Simulation summary

At the r2SCAN+D3 level, full-Heusler Co2TiSi shows a net magnetization of 0.50 μ_B/atom. In experiments on it, the saturation moment per atom is 0.4725 μB (polycrystal, 2 K, SQUID-VSM saturation magnetization).
According to r2SCANh, rutile-type manganese difluoride has a spin moment at the Mn site of 4.25 μB. When it is measured, the ordered moment is 5 μB (rutile, for Mn).
According to hybrid DFT (HSE06), Sr3Cu2Sc2O5S2 (space group I4/mmm, no. 139) has a formation energy from the elements of -2.55 eV per atom.
At the DFT (LDA) level, wolframite-type iron(II) tungstate (remark: in its own antiferromagnetic order) shows a net magnetization of 0.00 μ_B/atom.
At the HSEsol level, zinc blende copper iodide shows an ion-clamped dielectric constant of 5.18. Experimentally, it has an electronic permittivity of 5.5 (optical dielectric constant).
At the BLYP level, A15 trichromium silicide shows a net magnetization of 0.00 μ_B/atom.
According to r2SCAN-L, rock salt barium selenide (space group Fm-3m, no. 225) has a computed Eg of 2.24 eV. Experiment gives BaSe (Fm-3m) a band gap of 3.42 eV (NaCl type, single crystal, 2 K, indirect, X conduction band to Γ valence band).
At the B3LYP level, ZnCr2Se4 (space group Fd-3m) shows a formation energy from the elements of -0.90 eV per atom.
At the HISS level, cubic perovskite CsCaCl3 (space group Pm-3m) (on the r2SCAN+rVV10 structure) shows a computed direct band gap of 7.73 eV.
At the vdW-DF-cx level, cubic Hf3N4 (space group I-43d) shows an isotropic shear modulus of 152 GPa, a polycrystalline Young's modulus E of 382 GPa, an aggregate Poisson's ratio of 0.255, a single-crystal elastic constant C11 of 475 GPa, a single-crystal elastic constant C12 of 153 GPa and a single-crystal elastic constant C13 of 153 GPa.
According to HSE06+D3, cubic GeTe (space group Fm-3m) has a computed direct band gap of 0.22 eV.
At the HSEsol level, MgAgAs-type ErPdSb shows an isotropic shear modulus of 54.8 GPa, a polycrystalline Young's modulus E of 140 GPa, an aggregate Poisson's ratio of 0.282, a single-crystal elastic constant C11 of 172 GPa, a single-crystal elastic constant C12 of 75.3 GPa and a single-crystal elastic constant C13 of 75.3 GPa. Experiment gives it a Young's modulus of 123 GPa (half-Heusler, polycrystal, spark plasma sintered, PEM).
At the revPBE+D3 level, NaSi3BO8 (space group P-1) shows a bulk modulus B0 of 72 GPa. As measured, it has a bulk modulus of 69.8 GPa (triclinic feldspar, B ordered in T1o, single crystal, 300 K, high-pressure single-crystal X-ray diffraction).
According to DFT (r2SCAN), Ca2AlTaO6 (space group P21/c, no. 14) (on the r2SCAN+D4 structure) has an ion-clamped dielectric constant of 4.00.
At the HSEsol level, Cr5Ge3 (space group I4/mcm) shows an a-axis lattice constant of 9.904 Å and a unit-cell parameter c of 4.925 Å. In the lab, it shows a = 9.41, c = 4.78 Å (tetragonal).
At the LAK level, neighborite (sodium magnesium fluoride) shows an average volume per atom of 10.9 Å³/atom. Experimentally, it has a volume of 11.16 Å³/atom (100 K, diffraction).
At the G0W0 from PBE level, rock-salt BaO (space group Fm-3m) (on the r2SCAN structure) shows a computed Eg of 3.72 eV. In the lab, it shows a band gap of 4.0 eV (rocksalt).
According to revPBE, full-Heusler Rh2MnSn has a formation energy from the elements of -0.44 eV per atom.
At the vdW-DF-cx level, RbCu2VS4 (space group Ama2, no. 40) shows a formation energy from the elements of -0.86 eV per atom.
At the PBE+D3 level, BaAl4Se7 (space group Pc, no. 7) shows a computed Eg of 2.49 eV.
According to r2SCAN+D4, Pd2TiIn (space group Fm-3m, no. 225) has an average volume per atom of 16.3 Å³/atom.
According to SCAN, lithium hexafluorozirconate (space group P-31m, no. 162) has a formation energy from the elements of -3.72 eV per atom.
At the revTPSS level, cubic boron phosphide shows a computed direct band gap of 3.54 eV. In experiments on BP (F-43m), the smallest direct gap is 4.25 eV (film, photo- and electroreflectance).
At the r2SCAN0 level, phenacite-type lithium tungsten oxide shows a computed Eg of 8.02 eV. As measured, Li2WO4 (R-3) has an optical gap of 3.5 eV (indirect-transition Tauc fit, Kubelka-Munk Tauc plot).
At the r2SCAN+D4 level, Rh2VSn (space group I4/mmm, no. 139) shows an a-axis lattice constant of 4.103 Å and a unit-cell parameter c of 7.167 Å. In experiments on it, a = 4.062, c = 7.291 Å (tetragonally distorted Heusler).
At the HSE06+D3 level, alpha-titanium aluminum carbide 312 shows an average volume per atom of 12.0 Å³/atom.
According to PBE0, orthorhombic GeS2 (space group Fdd2) (remark: it relaxed far from the starting structure) has an a-axis lattice constant of 10.937 Å, a b-axis lattice constant of 22.781 Å and a unit-cell parameter c of 8.328 Å. Experimentally, it has a = 11.66, b = 22.34, c = 6.86 Å (diffraction, on the paper's own axes).
At the r2SCANh level, CsCl-type LuPd (space group Pm-3m) shows a net magnetization of 0.00 μ_B/atom.
At the rev-vdW-DF2 level, A15 Cr3Ir shows a longitudinal elastic wave velocity of 5.63 km s⁻¹, a S-wave velocity VS of 3.02 km s⁻¹ and a ΘD of 431 K. Experiment gives Cr3Ir (Pm-3n) a Debye temperature of 449 K (A15).
At the optB86b-vdW level, barium orthovanadate (space group R-3m, no. 166) shows an average volume per atom of 15.7 Å³/atom. In the lab, it shows a volume of 15.79 Å³/atom (diffraction).
At the revPBE level, LaFe4Sb12 (space group Im-3, no. 204) shows an a-axis lattice constant of 9.241 Å. Measurements on it find a = 9.14 Å (powder, X-ray diffraction).
At the r2SCAN+D4 level, Rb2CuCl4 (space group Cmce) shows a formation energy from the elements of -1.66 eV per atom.